| Crystal | Symmetry | System | Functional | Result | experimental value |
|---|---|---|---|---|---|
| rutile SnO2 | P42/mnm | +1.2% uniaxial strain along [100] | optB88-vdW | calculated smallest direct gap 0.401 eV | unstrained SnO2 (P42/mnm): band gap = 3.6 eV (300 K, optical) |
| monoclinic ordered Ca₂AuAs₀.₅P₀.₅ | P2/m, #10 | - | HISS | calculated smallest direct gap 0.730 eV; hole mass (harmonic mean over directions) 0.410 m_e | - |